Calculated properties

We ran PBEsol0 on YScGaN₃ (I4mm, #107) (on the lattice of YScInN3) and found that its calculated Eg is 1.85 eV.
We ran PBEsol on SnSi₂Ge₃ (P3m1, #156) (+1% biaxial strain in the (0001) plane, other dimensions held) and found that its average DOS within approximately ±0.2 eV of the Fermi level is 0.045 states/eV per atom, its energy difference ΔE with respect to the unstrained lattice is 2.295 meV atom⁻¹ and its average in-plane stress (σxx + σyy)/2 (tensile > 0) is 1.620 GPa.
When Sc₂PtGa (Fm3̄m, #225) is calculated with SCAN, the average DOS within approximately ±0.2 eV of the Fermi level is 0.478 states/eV per atom and the mean magnitude of the group velocity on the Fermi surface is 5.728 10⁵ m/s.
When BaI2 (R-3m) is calculated with r2SCAN+rVV10, the mean atomic volume is 50.5 Å^3/atom. Experimentally, BaI2 (Pnma) has a volume of 42.18 Å³/atom (diffraction).
We ran GFN1-xTB (tight binding) on Ga₃Al₃As₅Sb (Cm, #8) (+1% biaxial strain in the (001) plane) and found that its energy difference ΔE with respect to the unstrained lattice is 1.695 meV atom⁻¹ and its average in-plane stress (σxx + σyy)/2 (tensile > 0) is 1.125 GPa.
We ran mBJ on KLiTa₂Se₆ (R3, #146) and found that its calculated Eg is 0.51 eV.
We ran PBEsol on CeCu2SiGe (I4mm) (+0.8% biaxial strain in the (100) plane) (remark: doubtful) and found that its average DOS within approximately ±0.2 eV of the Fermi level is 1.096 states/eV per atom and its spin polarization near EF is 50.72 %.
We ran r2SCAN+D4 on LuSi (Cmcm) (remark: doubtful: it includes the strain energy of another functional's geometry) and found that its formation energy from the elements is -0.87 eV per atom.